Relaxed structures from a DFT study of interstitial Mn in InAs (F-43m)

They can include metastable forms and reference structures, such as a clean host or a free molecule. Learned potentials proposed many of the starting structures, and made any amorphous part.

A periodic cell (As27In27Mn, charge +1, net moment 4 μB), relaxed in HSE06:
55
Lattice="9.1235 0 -9.1235 0 9.1235 -9.1235 9.1235 9.1235 0" pbc="T T T"
As 10.65 10.667 -16.708
As 13.689 13.68 -16.733
As 16.718 16.732 -16.715
In 9.115 6.101 -15.193
In 12.14 9.119 -15.201
In 15.195 12.174 -15.195
As 10.632 7.606 -13.674
As 13.696 10.614 -13.697
As 7.601 10.669 -13.663
As 16.731 13.677 -13.689
As 13.674 16.733 -13.675
As 10.69 13.714 -13.613
In 6.16 6.092 -12.163
In 12.154 6.097 -12.153
In 9.105 9.121 -12.168
In 12.155 12.024 -12.154
Mn 12.151 15.212 -12.157
In 9.12 3.058 -12.145
In 15.201 9.124 -12.135
As 13.629 13.691 -10.684
As 10.638 4.573 -10.638
As 7.601 7.619 -10.619
As 13.674 7.607 -10.632
As 10.611 10.615 -10.612
As 4.564 10.663 -10.62
As 16.712 10.664 -10.64
As 7.573 13.677 -10.618
As 10.629 16.73 -10.642
In 9.087 0.06 -9.074
In 6.094 3.057 -9.088
In 12.151 3.057 -9.121
In 9.12 6.085 -9.121
In 15.196 6.104 -9.112
In 6.074 9.136 -9.11
In 12.172 9.125 -9.106
In 9.113 12.174 -9.112
In 3.022 6.093 -9.028
As 7.598 4.592 -7.587
As 4.565 7.618 -7.585
As 10.618 7.622 -7.606
As 7.591 10.654 -7.593
As 13.665 10.664 -7.595
As 10.619 13.679 -7.577
In 12.165 6.099 -6.165
In 6.111 0.061 -6.101
In 3.036 3.057 -6.064
In 9.111 3.062 -6.079
In 6.062 6.084 -6.065
In 9.111 9.136 -6.074
As 7.576 7.623 -4.568
As 10.616 10.668 -4.566
As 4.545 4.573 -4.546
In 3.029 0.098 -3.033
In 6.063 3.055 -3.037
In 9.013 6.096 -3.021

A periodic cell (As27In27Mn, charge -1, net moment 4 μB), relaxed in HSE06 with forces of up to 0.14 eV/Å left:
55
Lattice="9.1235 0 -9.1235 0 9.1235 -9.1235 9.1235 9.1235 0" pbc="T T T"
In 9.178 9.208 -18.194
In 12.232 12.235 -18.229
As 13.85 13.694 -16.781
As 10.711 10.735 -16.661
As 16.811 16.794 -16.657
In 6.14 9.221 -15.163
In 12.222 9.165 -15.152
In 9.139 12.235 -15.144
Mn 12.783 12.958 -14.595
As 13.698 10.758 -13.672
As 16.883 13.686 -13.714
As 10.684 7.662 -13.635
As 7.663 10.687 -13.633
As 13.808 16.92 -13.562
As 10.591 13.698 -13.534
In 14.461 14.42 -12.897
In 12.191 6.11 -12.131
In 8.967 8.972 -12.1
In 15.243 9.209 -12.128
In 6.121 12.197 -12.127
In 12.049 12.136 -11.886
As 7.303 7.306 -10.945
As 10.667 4.617 -10.593
As 13.719 7.656 -10.624
As 10.539 10.485 -10.596
As 4.616 10.687 -10.585
As 16.773 10.718 -10.6
As 7.651 13.717 -10.6
As 10.711 16.794 -10.565
As 13.636 13.672 -10.484
In 8.995 6.196 -9.253
In 6.15 8.976 -9.279
In 15.316 6.202 -9.114
In 12.163 9.112 -9.062
In 9.15 12.138 -9.095
In 6.097 3.073 -9.049
In 3.062 6.113 -9.011
As 7.65 10.49 -7.702
As 7.649 4.613 -7.587
As 10.613 7.553 -7.633
As 4.61 7.661 -7.57
As 13.7 10.642 -7.577
As 10.67 13.669 -7.573
In 6.372 12.145 -6.184
In 0.114 6.114 -6.053
In 6.115 6.11 -6.062
In 9.187 9.114 -6.083
In 3.083 3.05 -6.043
In 12.259 6.361 -5.998
As 4.596 4.59 -4.53
As 7.62 7.656 -4.534
As 10.671 10.646 -4.546
In 3.083 0.099 -2.985
In 0.081 3.078 -3.022
In 9.133 6.202 -2.939

A periodic cell (As27In27Mn, charge -3, net moment 2 μB), relaxed in HSE06 with forces of up to 0.15 eV/Å left:
55
Lattice="9.1235 0 -9.1235 0 9.1235 -9.1235 9.1235 9.1235 0" pbc="T T T"
As 13.695 13.607 -16.787
As 16.756 16.687 -16.732
As 10.626 10.705 -16.648
In 6.23 9.188 -15.245
In 12.185 9.324 -14.991
As 13.675 16.784 -13.95
As 16.895 13.483 -13.909
As 10.703 7.601 -13.676
As 7.728 10.722 -13.708
As 13.767 10.794 -13.556
As 10.833 13.607 -13.52
In 15.39 15.129 -12.592
In 9.307 9.234 -12.171
In 9.146 15.149 -12.167
Mn 12.679 15.092 -12.21
In 12.062 17.994 -12.193
In 6.069 12.05 -12.149
In 12.789 12.36 -11.567
As 7.742 7.572 -10.961
As 10.672 4.491 -10.674
As 4.491 10.458 -10.731
As 13.708 7.635 -10.637
As 16.697 10.737 -10.62
As 10.763 10.759 -10.639
As 7.587 13.607 -10.649
As 10.47 16.708 -10.489
As 5.01 5.874 -10.138
In 5.778 8.516 -9.451
In 14.8 12.322 -9.459
In 9.037 6.04 -9.253
In 3.065 12.049 -9.166
In 9.043 0.102 -9.06
In 12.147 9.148 -9.079
In 9.007 11.967 -9.118
In 6.09 15.18 -9.146
In 2.806 6.131 -8.817
As 7.375 10.318 -7.864
As 7.462 4.525 -7.751
As 10.573 7.534 -7.702
As 13.736 10.655 -7.595
As 10.556 13.466 -7.545
As 4.391 7.688 -7.345
In 12.094 6.012 -6.195
In 9.017 9.074 -6.199
In 6.127 11.987 -6.233
In 9.131 3.275 -6.124
In 6.035 6.046 -6.116
In 0.095 6.077 -6.12
In 12.169 12.017 -6.014
As 7.599 7.523 -4.574
As 10.603 10.456 -4.59
As 4.558 4.483 -4.542
In 6.157 9.139 -3.061
In 9.184 12.057 -3.077
In 3.084 6.064 -3.02

A periodic cell (As27In27Mn, charge -3, net moment 4 μB), relaxed in HSE06 with forces of up to 0.13 eV/Å left:
55
Lattice="9.1235 0 -9.1235 0 9.1235 -9.1235 9.1235 9.1235 0" pbc="T T T"
As 16.75 16.724 -16.751
As 10.613 10.687 -16.673
As 13.714 13.644 -16.722
In 12.163 9.351 -14.979
As 16.858 13.53 -13.876
As 13.598 16.775 -13.795
As 10.696 7.598 -13.692
As 7.69 10.677 -13.729
As 13.781 10.771 -13.536
As 10.852 13.48 -13.514
In 15.277 15.045 -12.472
In 9.154 15.078 -12.259
In 9.293 9.217 -12.187
In 6.1 12.086 -12.177
Mn 12.582 15.112 -11.91
In 12.779 12.373 -11.592
As 7.748 7.566 -10.958
As 10.664 4.485 -10.683
As 13.708 7.605 -10.652
As 10.785 10.713 -10.655
As 7.619 13.62 -10.651
As 10.594 16.686 -10.688
As 4.56 10.564 -10.648
As 16.722 10.662 -10.642
As 5.155 5.999 -9.975
In 14.796 12.285 -9.515
In 5.858 8.599 -9.403
In 8.99 5.991 -9.257
In 9.124 0.059 -9.144
In 12.115 9.077 -9.08
In 9.063 11.973 -9.147
In 3.055 12.117 -9.108
In 6.096 15.18 -9.14
In 2.858 6.198 -8.838
As 7.419 4.414 -7.804
As 7.427 10.359 -7.842
As 10.568 7.447 -7.691
As 13.695 10.617 -7.631
As 10.565 13.538 -7.592
As 4.406 7.752 -7.33
In 6.012 5.996 -6.204
In 9.029 9.011 -6.218
In 6.136 11.989 -6.2
In 6.127 0.058 -6.112
In 9.087 3.257 -6.142
In 12.08 5.995 -6.086
In 0.06 6.094 -6.125
In 12.163 12.053 -6.08
As 10.555 10.529 -4.665
As 4.553 4.479 -4.572
As 7.585 7.462 -4.633
In 6.178 9.084 -3.091
In 12.123 9.168 -3.091
In 9.15 12.066 -3.081
In 3.075 6.053 -3.04

A periodic cell (As27In27Mn, charge +5), relaxed in HSE06 with forces of up to 0.27 eV/Å left:
55
Lattice="9.1235 0 -9.1235 0 9.1235 -9.1235 9.1235 9.1235 0" pbc="T T T"
As 13.725 13.619 -16.772
As 10.706 10.637 -16.73
As 16.741 16.653 -16.741
As 10.661 7.562 -13.697
As 7.63 10.637 -13.652
As 13.711 10.6 -13.712
As 16.769 13.625 -13.726
As 10.73 13.764 -13.629
As 13.623 16.576 -13.625
In 6.271 6.083 -12.193
In 9.162 9.112 -12.182
In 12.183 12.059 -12.175
Mn 12.184 15.195 -12.177
As 10.666 4.528 -10.672
As 13.696 7.558 -10.665
As 16.731 10.633 -10.708
As 13.632 13.765 -10.724
As 10.739 16.576 -10.734
As 7.652 7.601 -10.629
As 4.598 10.619 -10.638
As 10.648 10.598 -10.646
As 7.59 13.621 -10.632
In 9.161 6.067 -9.162
In 12.186 9.11 -9.162
In 6.135 3.008 -9.101
In 6.107 9.133 -9.127
In 9.137 12.153 -9.131
In 9.052 0.085 -9.048
In 3.045 6.08 -8.96
As 10.632 7.596 -7.656
As 7.621 4.581 -7.615
As 4.606 7.602 -7.579
As 7.622 10.608 -7.615
As 13.653 10.633 -7.628
As 10.633 13.624 -7.585
In 12.196 6.083 -6.271
In 6.187 0.084 -6.183
In 3.05 3.039 -6.068
In 9.115 3.021 -6.121
In 0.034 6.066 -6.078
In 6.076 6.068 -6.073
In 3.051 9.113 -6.073
In 9.135 9.127 -6.104
In 6.103 12.153 -6.101
As 4.567 4.529 -4.567
As 7.585 7.597 -4.604
As 10.642 10.619 -4.596
In 3.057 0.094 -3.055
In 0.044 3.039 -3.069
In 3.055 6.08 -3.057
In 6.074 9.11 -3.054
In 6.068 3.044 -3.046
In 8.967 6.086 -3.035
In 3.062 3.043 -0.046
In 6.078 6.067 -0.033

A periodic cell (As27In27Mn, charge -2, net moment 3 μB), relaxed in HSE06 with forces of up to 0.12 eV/Å left:
55
Lattice="9.1235 0 -9.1235 0 9.1235 -9.1235 9.1235 9.1235 0" pbc="T T T"
As 16.738 16.728 -16.757
As 10.641 10.682 -16.669
As 13.703 13.669 -16.746
In 12.186 9.314 -15.002
As 16.871 13.52 -13.912
As 13.617 16.762 -13.775
As 10.702 7.591 -13.699
As 7.687 10.676 -13.71
As 13.762 10.788 -13.577
As 10.832 13.587 -13.54
In 15.323 15.02 -12.488
In 9.272 9.18 -12.194
In 6.094 12.085 -12.159
Mn 12.627 14.968 -11.985
In 12.781 12.241 -11.526
As 7.733 7.523 -10.952
As 10.677 4.492 -10.671
As 13.699 7.629 -10.663
As 10.719 10.706 -10.66
As 16.716 10.69 -10.657
As 7.607 13.651 -10.667
As 10.603 16.715 -10.657
As 4.577 10.529 -10.639
As 5.121 5.79 -9.998
In 5.87 8.548 -9.394
In 14.835 12.233 -9.444
In 9.038 6.008 -9.229
In 9.018 11.992 -9.154
In 9.108 0.083 -9.129
In 12.114 9.109 -9.113
In 3.074 12.105 -9.119
In 2.843 6.156 -8.852
As 7.399 10.369 -7.858
As 7.475 4.476 -7.734
As 10.57 7.52 -7.696
As 13.674 10.624 -7.608
As 10.536 13.529 -7.597
As 4.409 7.698 -7.362
In 9.014 9.069 -6.222
In 6.118 12.012 -6.23
In 6.125 0.058 -6.106
In 9.124 3.207 -6.112
In 6.037 6.024 -6.141
In 0.063 6.108 -6.138
In 12.08 6.05 -6.142
In 12.153 12.09 -6.067
As 10.562 10.546 -4.657
As 4.56 4.487 -4.556
As 7.587 7.528 -4.611
In 9.139 6.024 -3.118
In 6.142 9.123 -3.095
In 12.123 9.16 -3.091
In 9.163 12.099 -3.081
In 3.075 6.057 -3.036
In 6.084 6.073 -0.04

A periodic cell (As27In27Mn, charge -2, net moment 5 μB), relaxed in HSE06:
55
Lattice="9.1235 0 -9.1235 0 9.1235 -9.1235 9.1235 9.1235 0" pbc="T T T"
As 13.701 13.614 -16.763
As 16.733 16.703 -16.752
As 10.618 10.663 -16.686
In 12.082 15.064 -15.249
In 12.139 9.277 -15.015
As 16.79 13.542 -13.8
As 13.667 16.668 -13.809
As 10.665 7.575 -13.687
As 7.672 10.659 -13.737
As 13.733 10.736 -13.569
As 10.823 13.468 -13.537
In 6.377 6.192 -12.388
In 9.108 15.064 -12.284
In 9.343 9.279 -12.21
In 6.091 12.082 -12.19
Mn 12.462 15.121 -11.9
In 12.747 12.349 -11.624
As 7.878 7.693 -10.801
As 10.665 4.482 -10.685
As 13.696 7.611 -10.664
As 4.568 10.539 -10.668
As 16.708 10.656 -10.656
As 7.593 13.62 -10.659
As 10.551 16.668 -10.697
As 10.796 10.741 -10.629
As 5.166 6.052 -10.067
In 14.795 12.319 -9.563
In 5.88 8.658 -9.342
In 9.048 5.968 -9.194
In 9.085 0.069 -9.124
In 12.136 9.089 -9.079
In 9.053 12.007 -9.147
In 3.046 12.08 -9.147
In 2.847 6.185 -8.87
As 7.425 4.399 -7.815
As 7.445 10.401 -7.796
As 10.6 7.475 -7.661
As 13.704 10.657 -7.65
As 10.557 13.54 -7.575
As 4.416 7.687 -7.354
In 6.112 0.068 -6.152
In 9.072 3.213 -6.157
In 6.039 5.966 -6.194
In 9.037 9.021 -6.198
In 6.097 12.005 -6.18
In 12.164 12.049 -6.074
In 9.136 15.185 -6.1
As 4.55 4.481 -4.573
As 7.57 7.472 -4.64
As 10.591 10.503 -4.644
In 6.157 9.088 -3.101
In 12.159 9.086 -3.081
In 9.163 12.049 -3.069
In 3.071 6.053 -3.042
In 6.074 6.06 -0.035

A periodic cell (As27In27Mn, net moment 3 μB), relaxed in HSE06 with forces of up to 0.11 eV/Å left:
55
Lattice="9.1235 0 -9.1235 0 9.1235 -9.1235 9.1235 9.1235 0" pbc="T T T"
As 10.644 10.661 -16.714
As 13.697 13.684 -16.727
As 16.716 16.738 -16.718
In 9.11 6.107 -15.197
In 12.147 9.123 -15.201
In 15.199 12.177 -15.193
As 10.632 7.61 -13.673
As 13.713 10.602 -13.701
As 7.596 10.664 -13.667
As 16.727 13.696 -13.684
As 13.681 16.752 -13.682
As 10.699 13.683 -13.603
In 9.115 3.062 -12.155
In 6.139 6.104 -12.16
In 9.106 9.127 -12.16
In 12.151 11.991 -12.159
Mn 12.135 15.182 -12.171
In 12.158 6.101 -12.148
In 15.205 9.114 -12.143
As 13.615 13.684 -10.696
As 10.636 4.574 -10.635
As 7.6 7.619 -10.616
As 13.678 7.609 -10.628
As 10.61 10.604 -10.594
As 4.569 10.667 -10.616
As 16.706 10.676 -10.649
As 7.579 13.683 -10.611
As 10.619 16.751 -10.637
In 9.069 0.059 -9.091
In 6.068 3.059 -9.114
In 12.156 3.061 -9.112
In 3.02 6.107 -9.051
In 9.123 6.091 -9.11
In 15.193 6.098 -9.115
In 6.085 9.146 -9.101
In 12.164 9.114 -9.1
In 9.115 12.177 -9.109
As 7.587 4.585 -7.597
As 4.567 7.619 -7.589
As 10.629 7.614 -7.588
As 7.604 10.656 -7.58
As 13.658 10.678 -7.601
As 10.623 13.697 -7.583
In 12.166 6.08 -6.152
In 6.095 0.059 -6.119
In 3.026 3.063 -6.07
In 9.114 3.069 -6.075
In 6.07 6.091 -6.064
In 9.119 9.133 -6.066
As 7.59 7.617 -4.56
As 10.627 10.67 -4.557
As 4.547 4.574 -4.547
In 3.037 0.086 -3.026
In 6.073 3.06 -3.031
In 9.023 6.079 -3.025

A periodic cell (As27In27Mn, charge +5, net moment 4 μB), relaxed in HSE06 with forces of up to 0.10 eV/Å left:
55
Lattice="9.1235 0 -9.1235 0 9.1235 -9.1235 9.1235 9.1235 0" pbc="T T T"
As 10.682 10.636 -16.724
As 13.709 13.645 -16.749
As 16.73 16.685 -16.735
In 12.159 9.116 -15.193
As 10.646 7.579 -13.686
As 7.615 10.639 -13.658
As 13.704 10.606 -13.707
As 16.749 13.646 -13.713
As 10.669 13.679 -13.669
As 13.69 16.694 -13.691
In 6.225 6.086 -12.164
In 12.163 6.091 -12.166
In 9.141 9.121 -12.173
In 15.191 9.113 -12.164
In 12.169 12.047 -12.168
Mn 12.18 15.245 -12.162
As 10.65 4.544 -10.655
As 13.684 7.576 -10.65
As 16.722 10.629 -10.685
As 13.672 13.676 -10.671
As 10.649 16.692 -10.653
As 7.628 7.612 -10.624
As 4.593 10.641 -10.621
As 10.631 10.607 -10.629
As 7.588 13.646 -10.627
In 9.073 0.07 -9.065
In 6.141 3.005 -9.076
In 9.144 6.082 -9.143
In 6.101 9.14 -9.109
In 12.174 9.116 -9.14
In 9.128 12.169 -9.127
In 3.052 6.085 -8.993
As 7.607 4.587 -7.605
As 4.587 7.609 -7.584
As 10.628 7.604 -7.625
As 7.612 10.636 -7.602
As 13.658 10.631 -7.614
As 10.628 13.647 -7.589
In 12.172 6.086 -6.216
In 6.153 0.069 -6.142
In 9.089 3.015 -6.13
In 3.053 3.053 -6.07
In 0.017 6.09 -6.075
In 6.066 6.078 -6.066
In 9.117 9.131 -6.095
In 6.086 12.166 -6.087
As 4.555 4.546 -4.556
As 7.585 7.602 -4.585
As 10.626 10.637 -4.591
In 3.052 0.122 -3.04
In 0.02 3.051 -3.042
In 6.072 3.056 -3.049
In 8.999 6.084 -3.044
In 3.042 3.056 -0.02
In 6.075 6.089 -0.016

A periodic cell (As27In27Mn, charge +2, net moment 5 μB), relaxed in DD-RSH-CAM:
55
Lattice="9.1235 0 -9.1235 0 9.1235 -9.1235 9.1235 9.1235 0" pbc="T T T"
As 10.667 10.654 -16.71
As 13.694 13.676 -16.735
As 16.716 16.716 -16.717
In 9.123 6.099 -15.186
In 12.147 9.113 -15.178
In 15.196 12.173 -15.196
As 10.637 7.599 -13.669
As 13.694 10.628 -13.695
As 10.634 13.686 -13.675
As 16.733 13.675 -13.696
As 13.682 16.74 -13.683
As 7.598 10.654 -13.642
In 9.124 3.065 -12.151
In 6.198 6.097 -12.153
In 12.154 6.087 -12.153
In 9.128 9.114 -12.159
In 12.155 12.046 -12.153
Mn 12.156 15.238 -12.152
In 15.181 9.114 -12.147
As 16.71 10.653 -10.665
As 10.638 4.57 -10.639
As 7.612 7.633 -10.607
As 13.669 7.6 -10.639
As 10.614 10.628 -10.614
As 4.577 10.672 -10.607
As 7.575 13.674 -10.613
As 13.675 13.685 -10.634
As 10.624 16.739 -10.627
In 9.063 0.074 -9.06
In 6.122 3.008 -9.062
In 12.152 3.066 -9.124
In 9.13 6.083 -9.128
In 15.187 6.1 -9.123
In 6.082 9.142 -9.1
In 12.162 9.115 -9.127
In 9.113 12.171 -9.111
In 3.032 6.096 -8.988
As 7.592 4.603 -7.591
As 4.576 7.632 -7.571
As 10.609 7.632 -7.614
As 7.593 10.663 -7.591
As 13.643 10.653 -7.597
As 10.614 13.675 -7.575
In 12.156 6.098 -6.196
In 6.126 0.074 -6.122
In 9.066 3.008 -6.119
In 3.033 3.065 -6.059
In 6.055 6.083 -6.053
In 9.105 9.142 -6.081
As 7.572 7.632 -4.577
As 10.609 10.671 -4.576
As 4.545 4.569 -4.545
In 3.032 0.141 -3.03
In 6.06 3.065 -3.032
In 8.989 6.095 -3.03

A periodic cell (As27In27Mn, charge +1, net moment 4 μB), relaxed in DD-RSH-CAM with forces of up to 0.24 eV/Å left:
55
Lattice="9.1235 0 -9.1235 0 9.1235 -9.1235 9.1235 9.1235 0" pbc="T T T"
As 10.653 10.664 -16.716
As 13.694 13.674 -16.741
As 16.72 16.73 -16.714
In 9.112 6.105 -15.196
In 12.134 9.118 -15.199
In 15.196 12.175 -15.194
As 10.632 7.604 -13.674
As 13.697 10.611 -13.699
As 7.593 10.666 -13.659
As 16.741 13.671 -13.695
As 13.681 16.743 -13.676
As 10.656 13.7 -13.649
In 6.179 6.091 -12.169
In 12.154 6.099 -12.153
In 9.106 9.121 -12.174
In 12.158 12.027 -12.151
Mn 12.153 15.211 -12.154
In 9.122 3.058 -12.145
In 15.201 9.125 -12.128
As 13.661 13.687 -10.651
As 10.641 4.575 -10.642
As 7.604 7.625 -10.615
As 13.673 7.605 -10.633
As 10.609 10.612 -10.611
As 4.567 10.667 -10.618
As 16.719 10.664 -10.645
As 7.565 13.672 -10.613
As 10.629 16.741 -10.632
In 9.074 0.059 -9.067
In 6.109 3.03 -9.074
In 12.149 3.059 -9.125
In 9.126 6.085 -9.128
In 15.199 6.112 -9.109
In 6.075 9.14 -9.11
In 12.179 9.126 -9.107
In 9.114 12.175 -9.111
In 3.016 6.091 -9.008
As 7.596 4.605 -7.589
As 4.569 7.624 -7.581
As 10.614 7.628 -7.611
As 7.591 10.657 -7.593
As 13.662 10.664 -7.588
As 10.614 13.672 -7.568
In 12.172 6.101 -6.182
In 6.119 0.058 -6.114
In 9.089 3.034 -6.1
In 3.037 3.058 -6.061
In 6.055 6.083 -6.059
In 9.111 9.142 -6.074
As 7.573 7.628 -4.572
As 10.614 10.672 -4.569
As 4.541 4.574 -4.543
In 3.028 0.113 -3.034
In 6.059 3.057 -3.038
In 8.998 6.099 -3.014

A periodic cell (As27In27Mn, charge -1, net moment 4 μB), relaxed in DD-RSH-CAM with forces of up to 0.16 eV/Å left:
55
Lattice="9.1235 0 -9.1235 0 9.1235 -9.1235 9.1235 9.1235 0" pbc="T T T"
In 9.193 9.224 -18.179
In 12.256 12.248 -18.227
As 13.884 13.728 -16.805
As 16.82 16.799 -16.663
As 10.733 10.759 -16.638
In 12.231 9.16 -15.143
In 9.141 12.248 -15.12
Mn 12.724 12.91 -14.652
As 16.876 13.686 -13.713
As 10.689 7.66 -13.637
As 7.66 10.682 -13.637
As 13.729 10.719 -13.641
As 13.804 16.931 -13.567
As 10.567 13.731 -13.499
In 14.448 14.431 -12.912
In 12.195 6.109 -12.133
In 8.957 8.959 -12.105
In 15.27 9.18 -12.1
In 6.115 12.19 -12.133
In 9.109 15.321 -12.026
In 12.037 12.127 -11.866
As 7.279 7.282 -10.968
As 10.677 4.615 -10.589
As 13.723 7.648 -10.616
As 10.526 10.468 -10.592
As 4.611 10.682 -10.587
As 16.78 10.722 -10.593
As 7.652 13.692 -10.599
As 10.705 16.799 -10.557
As 13.64 13.675 -10.49
In 8.985 6.191 -9.264
In 6.145 8.963 -9.289
In 12.172 9.124 -9.065
In 9.159 12.135 -9.088
In 6.229 15.322 -9.139
In 6.101 3.081 -9.049
In 3.062 6.113 -9.014
As 10.579 7.592 -7.665
As 7.655 10.473 -7.717
As 7.653 4.612 -7.577
As 4.609 7.659 -7.564
As 13.708 10.651 -7.578
As 10.674 13.672 -7.569
In 6.389 12.133 -6.198
In 0.11 6.112 -6.053
In 6.113 6.109 -6.057
In 9.183 9.127 -6.074
In 6.143 0.093 -6.048
In 3.083 3.051 -6.043
In 12.226 6.404 -6.031
As 4.595 4.588 -4.53
As 7.628 7.648 -4.529
As 10.671 10.656 -4.539
In 3.076 0.095 -2.984
In 0.08 3.085 -3.019

A periodic cell (As27In27Mn, charge -3, net moment 2 μB), relaxed in DD-RSH-CAM with forces of up to 0.22 eV/Å left:
55
Lattice="9.1235 0 -9.1235 0 9.1235 -9.1235 9.1235 9.1235 0" pbc="T T T"
As 13.685 13.607 -16.788
As 16.785 16.676 -16.757
As 10.635 10.713 -16.67
In 6.234 9.149 -15.254
In 12.16 9.332 -14.996
As 16.793 13.515 -13.88
As 13.719 16.715 -13.89
As 10.696 7.591 -13.699
As 7.707 10.728 -13.733
As 13.735 10.795 -13.537
As 10.812 13.536 -13.531
In 6.35 6.131 -12.466
In 9.349 9.285 -12.239
In 6.055 12.05 -12.167
In 9.097 15.101 -12.216
Mn 12.465 15.133 -12.015
In 12.766 12.305 -11.513
As 7.829 7.693 -10.91
As 10.664 4.502 -10.694
As 4.494 10.465 -10.734
As 7.577 13.591 -10.653
As 13.716 7.621 -10.641
As 10.773 10.73 -10.61
As 16.739 10.686 -10.627
As 10.523 16.668 -10.58
As 5.145 5.905 -10.082
In 14.845 12.274 -9.472
In 5.825 8.568 -9.407
In 9.049 6.049 -9.257
In 3.056 12.065 -9.189
In 9.111 0.061 -9.073
In 12.168 9.117 -9.062
In 9.005 11.955 -9.12
In 6.093 15.173 -9.145
In 2.85 6.124 -8.81
As 7.367 10.322 -7.853
As 7.454 4.525 -7.781
As 10.594 7.51 -7.674
As 13.747 10.642 -7.59
As 10.543 13.471 -7.568
As 4.385 7.715 -7.348
In 9.095 3.259 -6.165
In 12.096 5.978 -6.154
In 9.009 9.046 -6.211
In 6.086 11.97 -6.229
In 0.068 6.049 -6.106
In 6.015 6.039 -6.145
In 12.172 12.046 -6.042
As 7.576 7.512 -4.592
As 10.565 10.502 -4.64
As 4.555 4.493 -4.549
In 12.072 8.964 -3.145
In 6.15 9.135 -3.067
In 9.149 12.092 -3.093
In 3.077 6.074 -3.032

A periodic cell (As27In27Mn, charge -3, net moment 4 μB), relaxed in DD-RSH-CAM with forces of up to 0.16 eV/Å left:
55
Lattice="9.1235 0 -9.1235 0 9.1235 -9.1235 9.1235 9.1235 0" pbc="T T T"
As 13.688 13.606 -16.785
As 10.626 10.703 -16.667
As 16.779 16.667 -16.743
In 6.209 9.137 -15.256
In 12.078 15.065 -15.256
In 12.151 9.301 -15.013
As 13.723 16.679 -13.905
As 16.791 13.519 -13.801
As 10.676 7.579 -13.697
As 7.7 10.695 -13.739
As 13.74 10.758 -13.556
As 10.824 13.467 -13.521
In 6.377 6.223 -12.445
In 9.099 15.065 -12.251
In 12.072 18.06 -12.254
In 9.361 9.299 -12.221
In 6.062 12.05 -12.184
Mn 12.431 15.178 -11.964
In 12.76 12.381 -11.576
As 7.866 7.714 -10.83
As 10.667 4.5 -10.693
As 4.482 10.491 -10.749
As 7.566 13.592 -10.657
As 13.711 7.63 -10.647
As 10.804 10.745 -10.61
As 16.736 10.677 -10.607
As 10.454 16.664 -10.599
As 5.17 6.066 -10.089
In 14.795 12.313 -9.531
In 5.82 8.645 -9.411
In 9.035 5.991 -9.213
In 3.051 12.065 -9.18
In 9.1 0.058 -9.069
In 9.038 11.993 -9.139
In 6.087 15.181 -9.145
In 12.162 9.112 -9.043
In 2.816 6.188 -8.87
As 7.416 4.42 -7.819
As 7.405 10.379 -7.823
As 10.59 7.481 -7.664
As 13.765 10.639 -7.596
As 10.589 13.488 -7.566
As 4.409 7.692 -7.369
In 9.084 3.273 -6.155
In 6.036 5.989 -6.187
In 9.02 9.034 -6.204
In 6.088 12.004 -6.199
In 9.168 15.149 -6.1
In 12.189 12.012 -6.046
As 4.552 4.492 -4.564
As 7.571 7.481 -4.623
As 10.58 10.491 -4.639
In 6.178 9.123 -3.075
In 9.168 12.042 -3.064
In 3.084 6.075 -3.034

A periodic cell (As27In27Mn, charge +5), relaxed in DD-RSH-CAM with forces of up to 0.16 eV/Å left:
55
Lattice="9.1235 0 -9.1235 0 9.1235 -9.1235 9.1235 9.1235 0" pbc="T T T"
As 13.726 13.62 -16.775
As 10.682 10.629 -16.738
As 16.747 16.657 -16.748
As 10.666 7.569 -13.704
As 13.717 10.603 -13.718
As 16.774 13.623 -13.728
As 7.635 10.646 -13.647
As 10.694 13.713 -13.649
As 13.617 16.576 -13.617
In 6.279 6.062 -12.178
In 9.158 9.108 -12.182
In 12.181 12.046 -12.171
Mn 12.197 15.23 -12.191
As 10.669 4.528 -10.675
As 13.703 7.565 -10.669
As 16.739 10.625 -10.682
As 13.66 13.712 -10.691
As 10.673 16.651 -10.674
As 7.65 7.601 -10.628
As 4.599 10.622 -10.627
As 10.648 10.596 -10.643
As 7.597 13.627 -10.632
In 9.157 6.063 -9.157
In 12.185 9.102 -9.154
In 9.108 0.031 -9.104
In 6.143 3.014 -9.109
In 6.103 9.126 -9.119
In 9.135 12.156 -9.128
In 3.054 6.07 -8.99
As 7.614 4.582 -7.612
As 4.598 7.599 -7.588
As 10.631 7.594 -7.648
As 7.624 10.608 -7.615
As 13.65 10.641 -7.632
As 10.636 13.631 -7.594
In 12.182 6.059 -6.271
In 6.231 0.125 -6.226
In 3.043 3.043 -6.067
In 9.115 3.022 -6.134
In 0.032 6.071 -6.081
In 6.068 6.075 -6.068
In 3.047 9.126 -6.084
In 9.127 9.12 -6.096
In 6.103 12.157 -6.102
As 4.564 4.527 -4.566
As 7.588 7.594 -4.597
As 10.631 10.621 -4.598
In 3.057 0.118 -3.053
In 0.03 3.032 -3.053
In 3.054 6.092 -3.055
In 6.066 3.048 -3.039
In 8.988 6.073 -3.045
In 6.084 9.125 -3.048
In 3.047 3.037 -0.032
In 6.079 6.071 -0.029
